First-principles data

[DFT-r2SCAN] AuGe (P6_3/mmc) (remark: without LO-TO splitting): highest phonon wavenumber at q = 0 (without LO–TO splitting) = 160 cm-1
[DFT-PBEsol] Hf3CN2 (I4/mmm) (remark: without LO-TO splitting): highest phonon wavenumber at q = 0 (without LO–TO splitting) = 587 cm-1
[MACE-MPA-0 (machine-learned potential)] HfCa2Se4 (I4/mmm) (remark: without LO-TO splitting): highest phonon wavenumber at q = 0 (without LO–TO splitting) = 243 cm-1
[DFT-r2SCAN] In3AsS2 (Immm), on the lattice of Sc3AsS2 (remark: without LO-TO splitting): highest phonon wavenumber at q = 0 (without LO–TO splitting) = 298 cm-1
[DFT-r2SCAN] Al5InSb6 (R3) (remark: without LO-TO splitting): highest phonon wavenumber at q = 0 (without LO–TO splitting) = 319 cm-1
[DFT-PBEsol] BaSb2Al2O7 (R32), -2.4% uniaxial strain along [11-20] (remark: without LO-TO splitting): highest phonon wavenumber at q = 0 (without LO–TO splitting) = 967 cm-1
[DFT-PBEsol] BiLaNa2TeS3 (Pm), +1% uniaxial strain along [001], other dimensions held (remark: without LO-TO splitting): highest phonon wavenumber at q = 0 (without LO–TO splitting) = 241 cm-1
[rVV10] Ga3Zn3Te2SeI3 (P31m), on the lattice of Hg3Ga3Te2SeI3 (remark: without LO-TO splitting): highest phonon wavenumber at q = 0 (without LO–TO splitting) = 259 cm-1
[DFT-r2SCAN] Be2ZnCdTe4 (Pm) (remark: without LO-TO splitting): highest phonon wavenumber at q = 0 (without LO–TO splitting) = 471 cm-1
[DFT-r2SCAN] Sr2Pd3Ge (R-3m) (remark: without LO-TO splitting): highest phonon wavenumber at q = 0 (without LO–TO splitting) = 190 cm-1
[DFT-HSE06] RuPt (P4/mmm), on the lattice of FePt (remark: without LO-TO splitting): highest phonon wavenumber at q = 0 (without LO–TO splitting) = 208 cm-1
[DFT-PBEsol] SnGe7Si4 (P1), -1.6% biaxial strain in the (001) plane (remark: without LO-TO splitting): highest phonon wavenumber at q = 0 (without LO–TO splitting) = 474 cm-1
[DFT-r2SCAN] Sc3SeP2 (Immm) (remark: without LO-TO splitting): highest phonon wavenumber at q = 0 (without LO–TO splitting) = 334 cm-1
[PET-OMat-S (machine-learned potential)] WC-type niobium mononitride, -2% uniaxial strain along [11-20] (remark: without LO-TO splitting): highest phonon wavenumber at q = 0 (without LO–TO splitting) = 541 cm-1
[DFT-r2SCAN] In2Al3As4Sb (R3m), on the lattice of In2Al3P4Sb (remark: without LO-TO splitting): highest phonon wavenumber at q = 0 (without LO–TO splitting) = 404 cm-1
[LDA+U] O1-nickel(IV) oxide (P-3m1) (remark: doubtful: it relaxed to a cell whose proportions differ from the given one's by over 8%; without LO-TO splitting): highest phonon wavenumber at q = 0 (without LO–TO splitting) = 694 cm-1
[DFT-PBEsol] zinc orthosilicate phase III (remark: without LO-TO splitting): highest phonon wavenumber at q = 0 (without LO–TO splitting) = 998 cm-1
[r2SCAN+D3(BJ)] SnHf2S4TeSe (Cm), +2.25% shear strain between [100] and [010] (remark: without LO-TO splitting): highest phonon wavenumber at q = 0 (without LO–TO splitting) = 319 cm-1
[DFT-r2SCAN] Al3N2As (P3m1) (remark: without LO-TO splitting): highest phonon wavenumber at q = 0 (without LO–TO splitting) = 761 cm-1
[MACE-MPA-0 (machine-learned potential)] PtTa5 (Cmmm) (remark: without LO-TO splitting): highest phonon wavenumber at q = 0 (without LO–TO splitting) = 159 cm-1
[PBEsol+D3] TlCaO6I (P312) (remark: without LO-TO splitting): highest phonon wavenumber at q = 0 (without LO–TO splitting) = 632 cm-1
[PBE0] Rb4Se3S (P3m1) (remark: without LO-TO splitting): highest phonon wavenumber at q = 0 (without LO–TO splitting) = 375 cm-1
[DFT-r2SCAN] wurtzite MgSe (P63mc), +1.5% uniaxial strain along [1-100] (remark: without LO-TO splitting): highest phonon wavenumber at q = 0 (without LO–TO splitting) = 297 cm-1
[DFT (LDA)] half-Heusler sodium zinc antimonide (F-43m) (remark: without LO-TO splitting): highest phonon wavenumber at q = 0 (without LO–TO splitting) = 200 cm-1
[SevenNet-l3i5 (machine-learned potential)] Ga4N2PSb (Cm) (remark: without LO-TO splitting): highest phonon wavenumber at q = 0 (without LO–TO splitting) = 535 cm-1
[DFT-r2SCAN] rhombohedral perovskite potassium niobium oxide, +1% biaxial strain in the (0001) plane (remark: without LO-TO splitting): highest phonon wavenumber at q = 0 (without LO–TO splitting) = 587 cm-1 [measured: unstrained KNbO3 (R3m): highest zone-centre phonon = 600 cm⁻¹ (A1(TO) frequency)]
[DFT (LDA)] Rh2BaSb2 (I4/mmm) (remark: without LO-TO splitting): highest phonon wavenumber at q = 0 (without LO–TO splitting) = 216 cm-1
[DFT-HSE06] PtGe (P213) (remark: without LO-TO splitting): highest phonon wavenumber at q = 0 (without LO–TO splitting) = 192 cm-1
[PET-OMAD-S (machine-learned potential)] Cu7Ir (P4/mmm) (remark: without LO-TO splitting): highest phonon wavenumber at q = 0 (without LO–TO splitting) = 250 cm-1
[DFT-PBEsol] MoMgSrCaO6 (F-43m) (remark: without LO-TO splitting): highest phonon wavenumber at q = 0 (without LO–TO splitting) = 854 cm-1
[DFT-PBEsol] NbHf2CN2 (I4mm) (remark: without LO-TO splitting): highest phonon wavenumber at q = 0 (without LO–TO splitting) = 606 cm-1
[PET-OMat-S (machine-learned potential)] Zr3HfO8 (P2/m) (remark: without LO-TO splitting): highest phonon wavenumber at q = 0 (without LO–TO splitting) = 754 cm-1